DFT results

## monoclinic ordered Sn0.75Ge0.25O in Cm, at a pressure of 1.5 GPa
optB88-vdW results
V/N: 18 Å3/atom

## monoclinic ordered W0.5Mo0.5PAs in Cm, biaxial ε_∥ = -1%, (100) plane
r²SCAN results
lattice parameter a: 11.52 Å
lattice constant b: 3.198 Å
lattice parameter c: 5.111 Å
crystal density: 8.668 g/cm3
mean nearest-neighbour distance: 2.345 Å
shortest As–neighbor distance in the first coordination shell: 2.273 Å

## orthorhombic lithium cobalt tin sulfide Li2CoSnS4 in Fmm2
GGA-PBEsol results
heat of formation: -0.7 eV per atom

## Zr2NbO6 in P-3m1, +3% biaxial strain in the (0001) plane, other dimensions held
GGA-PBE results
mean nearest-neighbour distance: 2.209 Å
shortest Nb–neighbor distance in the first coordination shell: 2.160 Å
longest Nb–X distance (X = first-shell neighbor): 2.229 Å

## ReO3-type molybdic anhydride in Pm-3m
r²SCAN results
V/N: 14 Å3/atom
experiment: MoO3 (Pnma): volume 12.68 Å³/atom (diffraction)

## monoclinic ordered Sn0.5625Si0.4375 in Pm
PET-MAD-S 1.6 (machine-learned potential) results
remark: without LO-TO splitting
highest Γ-point phonon frequency: 438 cm^-1

## rocksalt indium monophosphide in Fm-3m
GGA-PBEsol results
V/N: 20 Å3/atom
experiment: InP (F-43m): volume 25.27 Å³/atom (diffraction)

## orthorhombic CSi7 in Amm2, biaxial ε_∥ = +2.4%, (100) plane
DFT-LDA results
mean density of states in a window of roughly ±0.2 eV centred on E_F: 0.097 states/eV per atom
E_strained − E_unstrained: 14.70 meV per atom
mean biaxial stress (tension positive): 5.620 GPa

## trirutile Li2CrF6 in P42/mnm
PBE+U results
lattice parameter a: 4.658 Å
lattice parameter c: 9.009 Å

## sphalerite-type cadmium(II) selenide
GGA-PBE results
compression modulus: 45 GPa
experiment: CdSe (P63mc): bulk modulus 53 GPa

## Pb2HfSnO6 in Pmm2, -0.8% uniaxial strain along [100]
GGA-PBEsol results
computed energy gap: 2.4 eV

## ordered Zr0.5Ti0.5SnS4, 2D sheet, biaxial in-plane strain ε = +1.5%
HSEsol results
computed energy gap: 1.6 eV

## TaRuCN in P4/mmm
GGA-PBE results
heat of formation: 0.0 eV per atom

## trigonal PtSeTe in P3m1
DFT-LDA results
mean density of states in a window of roughly ±0.2 eV centred on E_F: 0.333 states/eV per atom
average Fermi velocity: 5.481 10⁵ m/s

## V4GeSn3 in P2/m
r²SCAN results
remark: doubtful
avg. NN distance at the V site (4 neighbors): 2.568 Å

## In2Ga2AlSb5 in R3m
GGA-PBEsol results
heat of formation: -0.1 eV per atom

## trigonal Al3P2As in P3m1
GGA-PBEsol results
remark: without LO-TO splitting
highest Γ-point phonon frequency: 434 cm^-1

## gold
SCAN results
mean density of states in a window of roughly ±0.2 eV centred on E_F: 0.275 states/eV per atom
average Fermi velocity: 13.95 10⁵ m/s

## monoclinic Ge2Si in C2/m
PET-OMat-S (machine-learned potential) results
lowest zone-center optical phonon frequency (negative if imaginary): 88.53 cm^-1

## tetragonal BiInO2Te in I4mm
r²SCAN results
mean density of states in a window of roughly ±0.2 eV centred on E_F: 0.177 states/eV per atom

## monoclinic ordered Mg0.5Cd0.5SnO2 in Pm
PBE+D3(BJ) results
lattice parameter a: 5.048 Å
lattice constant b: 3.517 Å
lattice parameter c: 7.618 Å
crystal density: 5.501 g/cm3
mean nearest-neighbour distance: 2.086 Å
β (conventional cell): 102.1 °

## InAlN2 in P3m1, +2.25% uniaxial strain along [1-100]
GGA-PBEsol results
harmonic average of the effective mass of holes over crystal directions: 0.390 m₀
E_strained − E_unstrained: 4.015 meV per atom
axial stress under uniaxial loading (tensile positive): 4.639 GPa

## tetragonal silver metaniobate in P4/mbm, biaxial ε_∥ = +2%, (001) plane
GGA-PBEsol results
strain perpendicular to the (001) plane: -0.835 %

## S in P3221, +3% uniaxial strain along [1-100]
HSE results
computed smallest valence-to-conduction band gap at the same k-point: 3.227 eV

## monoclinic ordered In0.2Al0.2Ga0.6Sb in Pm
GGA-PBEsol results
lattice parameter a: 7.567 Å
lattice constant b: 4.419 Å
lattice parameter c: 18.10 Å
crystal density: 5.316 g/cm3
mean nearest-neighbour distance: 2.665 Å
β (conventional cell): 97.81 °

## rhombohedral titanium orthosilicate in R-3m
rigid-ion Morse (force field) results
V/N: 20 Å3/atom

## hexagonal strontium platinum antimonide SrPtSb in P-6m2, biaxial ε_∥ = +0.75%, (0001) plane
GGA-PBEsol results
lowest zone-center optical phonon frequency (negative if imaginary): 77.08 cm^-1

## VTaAs2Br2, sheet
GGA-PBEsol results
remark: doubtful
electron work function: 3.9 eV

## monoclinic MnFe3 intermetallic in C2/m
GGA-PBE results
mean density of states in a window of roughly ±0.2 eV centred on E_F: 1.616 states/eV per atom
average Fermi velocity: 2.923 10⁵ m/s

## Sc2TaNbO8 in P2
MACE-MPA-0 (machine-learned potential) results
compression modulus: 162 GPa

## monoclinic Ni3GeSi2 in Pm, [001] axis strained uniaxially by -2%
SevenNet-0 (machine-learned potential) results
E_strained − E_unstrained: 0.444 meV per atom
axial stress under uniaxial loading (tensile positive): -0.485 GPa

## GeHf5N8 in R-3m
PET-OMat-S (machine-learned potential) results
lowest zone-center optical phonon frequency (negative if imaginary): 49.94 cm^-1